Formula & Space group & Case & Method & Remark & Result & experimental value \\
\hline
YNi5 & P6/mmm & - & DFT-r2SCAN & - & zero-point lattice expansion ΔV/V 0.47 % of volume; average atomic volume at 300 K 13.39 Å³ per atom; theoretical density at a temperature of 300 K 7.90 g/cm³; bulk modulus K$_{0}$ in the static approximation 162 GPa; bulk modulus (0 K) 160 GPa; bulk modulus (300 K) 156 GPa & volume = 13.65 Å³/atom (diffraction), density = 7.76 g/cm³ (CaCu5 type, X-ray density from lattice constants) \\
PdSiS3 & C2/m & at 300 K & r2SCAN+rVV10 & - & lattice contribution to the thermal conductivity parallel to a 1.4 W/(m·K); κ$_{L}$,b 53 W/(m·K); κ$_{L}$ along c 1.9 W/(m·K) & - \\
MgPd$_{2}$PtO$_{6}$ & Cmmm & free holes & HSE06 with spin–orbit coupling & - & (PF/τ)_max (300 K) 21 ×10¹⁰ W/(m K² s); (PF/τ)_max (600 K) 45 ×10¹⁰ W/(m K² s); (PF/τ)_max (900 K) 60 ×10¹⁰ W/(m K² s) & - \\
TiS$_{3}$ (titanium trisulphide) & Cmcm & electron carriers & HSE06 with spin–orbit coupling & - & (PF/τ)_max (300 K) 6.0 ×10¹⁰ W/(m K² s); (PF/τ)_max (600 K) 16 ×10¹⁰ W/(m K² s); (PF/τ)_max (900 K) 28 ×10¹⁰ W/(m K² s) & - \\
Mg3PtO2(BO3)2 & C2/m & at 600 K & DFT-r2SCAN & - & lattice contribution to the thermal conductivity parallel to a 4.9 W/(m·K); κ$_{L}$,b 18 W/(m·K); κ$_{L}$ along c 9.3 W/(m·K) & - \\
BiCuP2Se6 & R-3 & at 300 K & r2SCAN+rVV10 & - & frequency at 50% cumulative lattice thermal conductivity for 100 nm grains 31 cm^-1; frequency at 90% cumulative lattice thermal conductivity for 100 nm grains 72 cm^-1 & - \\
Ba$_{2}$SrO$_{3}$ & P-3m1 & at 300 K & DFT-r2SCAN & - & force from third-order IFCs as % of that from second-order IFCs at classical thermal displacements 17; percentage contribution of four-phonon processes to the scattering of heat-carrying phonons 12; percent of lattice heat conduction due to interband phonon tunneling 10 & - \\
Zr$_{8}$C$_{5}$N$_{3}$ & R-3m & - & DFT-r2SCAN & - & electrical resistivity along the a axis at 300 K 14 μΩ cm; electrical resistivity along the c axis at 300 K 14 μΩ cm & - \\
BaGdCuTe$_{3}$ & Cmcm & - & r2SCAN+rVV10 & - & rms atomic displacement of barium per Cartesian direction at 0 K 0.043 angstrom; rms atomic displacement of gadolinium per Cartesian direction at 0 K 0.037 angstrom; rms atomic displacement of copper per Cartesian direction at 0 K 0.056 angstrom; rms atomic displacement of tellurium per Cartesian direction at 0 K 0.040 angstrom & - \\
Ag$_{2}$CdSnSeS$_{3}$ & Cm & - & r2SCAN with spin–orbit coupling & The undoped crystal's own electrons and holes change the coefficient by 10 μV/K or more up to 10¹⁸ per cm³ at 600 K and up to 10¹⁹ at 900 K, and the second set's often at heavier doping and lower temperature too. Those values, of which some even have their sign reversed, hang on the gap, and on giving electrons and holes the same relaxation time. r2SCAN usually makes a gap too narrow. HSE06 gives these bands a gap of 1.14 eV & conductivity-to-relaxation-time ratio (undoped, most conductive direction, 300 K) 8.3e-05 ×10¹⁸ per Ω m s; conductivity-to-relaxation-time ratio (undoped, most conductive direction, 600 K) 0.036 ×10¹⁸ per Ω m s; conductivity-to-relaxation-time ratio (undoped, most conductive direction, 900 K) 0.35 ×10¹⁸ per Ω m s; second-largest principal value of intrinsic σ/τ at 300 K 6.5e-05 ×10¹⁸ per Ω m s; second-largest principal value of intrinsic σ/τ at 600 K 0.031 ×10¹⁸ per Ω m s; second-largest principal value of intrinsic σ/τ at 900 K 0.32 ×10¹⁸ per Ω m s & - \\
hexagonal BaAl2O4 & P63 & - & DFT-r2SCAN & - & optical permittivity ε$_{opt}$ 2.86; ionic dielectric constant 7.90; refractive index 1.69; refractive index anisotropy (Δn) 0.001; normal-incidence reflectivity from ε$_{∞}$ 0.066; electronic polarisability 9.51 Å³ per formula unit & - \\
Cd2Sn2AsP3 & C2 & - & r2SCAN with spin–orbit coupling & The undoped crystal's own electrons and holes change the coefficient by 10 μV/K or more up to 10¹⁸ per cm³ at 900 K, and the second set's often at heavier doping and lower temperature too. Those values hang on the gap, and on giving electrons and holes the same relaxation time. r2SCAN usually makes a gap too narrow. HSE06 gives these bands a gap of 0.99 eV & intrinsic carrier concentration at 600 K 1.9e+16 per cm³; intrinsic carrier concentration at 900 K 3.2e+17 per cm³ & - \\